Simulation summary

1. Ti6IrSb [Pm-3]: PET-OMat-S (machine-learned potential) atomic volume 16.7 Å³ per atom
2. TaNbSi2C4 [P3m1]: TM ΔH_f 0.08 eV atom⁻¹
3. BaCaMg [I4mm], +2% biaxial strain in the (110) plane, other dimensions held: HSE06 (remark: without LO-TO splitting) top zone-centre optical mode 172 cm⁻¹
4. triclinic V2Mg2O7: GGA-PBEsol theoretical min. direct gap 2.777 eV
5. AlTiC2 [No. 123]: HSE06 min. optical phonon freq. at Γ (imag. as negative) 238.2 cm⁻¹
6. AuAl2S3I [Cm]: LDA theoretical min. direct gap 1.181 eV
7. ordered Al0.6Ga0.4Sb0.4As0.6 [No. 8]: r²SCAN (remark: without LO-TO splitting) top zone-centre optical mode 355 cm⁻¹
8. Ti3SiC [No. 221]: r²SCAN min. optical phonon freq. at Γ (imag. as negative) 108.0 cm⁻¹
9. InAl2Pd9 [No. 71]: AM05 DOS near E_F (about ±0.4 eV) 0.573 states/eV per atom
10. Al2Nb3 [No. 127]: GGA-PBEsol min. optical phonon freq. at Γ (imag. as negative) 101.2 cm⁻¹
11. MoCo2Au2 [P-3m1]: GGA-PBEsol ΔH_f 0.24 eV atom⁻¹
12. CaO2 [No. 15], (001) biaxial strain, ε = -4.5%: r2SCANh theoretical band gap E_g 4.69 eV
13. RuScBa2O6 [No. 225]: HSE06 (remark: not the ground state) theoretical band gap E_g 1.89 eV
14. In2YRbF6 [No. 146], under 6 GPa: r²SCAN theoretical band gap E_g 3.29 eV
15. ordered HgS0.25Se0.5Te0.25 [No. 65]: LDA DOS near E_F (about ±0.2 eV) 0.527 states/eV per atom
16. ordered In0.5Al0.5P0.5As0.5 [No. 25], (010) biaxial strain, ε = -3.6%: GGA-PBEsol elastic strain energy 26.57 meV per atom, mean in-plane stress σ_∥ (positive = tensile) -4.947 GPa
17. Sc5FePo6 [P-31m]: HSE06 (remark: not the ground state; doubtful: the cells may be in different spin or electronic states, so their differences needn't come from the stated change) DOS near E_F (about ±0.4 eV) 0.360 states/eV per atom, spin polarisation near the Fermi level -9.14 %
18. AlCuZr2 [No. 47]: SCAN ΔH_f -0.31 eV atom⁻¹
19. ZnIr2Zr [No. 123]: PET-OMat-S (machine-learned potential) (remark: without LO-TO splitting) top zone-centre optical mode 209 cm⁻¹
20. In4Ga3P3As4 [R3m], +1.5% uniaxial strain along [0001]: PET-OMat-S (machine-learned potential) atomic volume 26.0 Å³ per atom
21. BF2 [No. 14]: PET-OMAD-S+D3(BJ) (machine-learned potential) atomic volume 14.0 Å³ per atom; vs lab value: volume = 14.07 Å³/atom (diffraction)
22. Al3In3Sb2As4 [No. 156]: HSE06 polycrystalline transverse sound velocity 2.603 km s⁻¹, Debye temperature (elastic) 284.7 K
23. Ag5Ni [No. 65], +1.5% (001) biaxial strain, out-of-plane dimension fixed: r2SCAN+SOC DOS near E_F (about ±0.2 eV) 0.365 states/eV per atom
24. Pt2IBr3 [P1]: r²SCAN atomic volume 30.6 Å³ per atom